Computed values

TM predicts that D019 Ti₃Ga (P6₃/mmc) (remark: doubtful: it includes the strain energy of another functional's geometry) has an energy of formation of -0.37 eV/atom.
PBEsol predicts that CdHfF₆ (cadmium hafnium fluoride) (Fm-3m) has a lowest optical phonon at the zone centre (negative if imaginary) of 21.33 cm⁻¹.
HSE06 predicts that TiWInC (titanium tungsten indium carbide) (P6₃mc) has a lowest optical phonon at the zone centre (negative if imaginary) of 62.48 cm⁻¹.
r2SCAN predicts that SrRuO₃ (SRO) (I4/mcm) ((110) in-plane biaxial strain of -0.5%) has a lattice constant a of 5.510 Å, a lattice constant c of 7.937 Å, a density of 6.524 g/cm³, a mean distance to the nearest neighbour of 2.092 Å, a shortest distance from O to its first shell of neighbours of 1.971 Å and a longest distance from O to its first shell of neighbours of 1.986 Å. When unstrained SrRuO3 (orthorhombic, Pnma) is measured, the density is 6.484 g/cm³.
MACE-MPA-0 (machine-learned potential) predicts that CoPtCu (P4/nmm) has a bulk modulus of 189 GPa.
HISS+SOC gives Ge₆S₂SeTe₃ (C2/m) a computed band gap of 0.56 eV.
GW (G₀W₀@r2SCAN) gives Cd5SeTe4 (I-4) a computed band gap of 1.52 eV. When Cd5SeTe4 (alloy, F-43m) is measured, the band gap is 1.43 eV (photoluminescence).
optB88-vdW predicts that Cs₂SeI₄ (I4/mmm) has an energy of formation of -1.22 eV/atom.
PBEsol0+SOC gives Ag₂ScInS₄ (silver scandium indium sulfide) (I-4) (shear strain of +2.4% between the [001] and [100] directions) a computed band gap of 3.17 eV.
rVV10 gives SeO₂ (selenium dioxide) (Aea2) a lowest optical phonon at the zone centre (negative if imaginary) of -28.55 cm⁻¹.
PET-OMat-S (machine-learned potential) predicts that Cd₂AuAg₆Zn₃ intermetallic (C2/m) has a shear modulus (Hill average) of 16.31 GPa, a Young's modulus (Hill average) of 45.78 GPa, a highest zone-centre vibration of the computed cell of 162.4 cm⁻¹, an energy of mixing from AuAg2Zn and CdAg2Zn in the P4/mmm structure of 2.406 meV/atom, a Poisson's ratio (Hill average) of 0.403 and a longitudinal speed of sound in a polycrystal of 3.188 km/s.
PET-OMAD-S (machine-learned potential) predicts that CdSiPAs (I2₁2₁2₁) has a volume of 22.2 Å³/atom.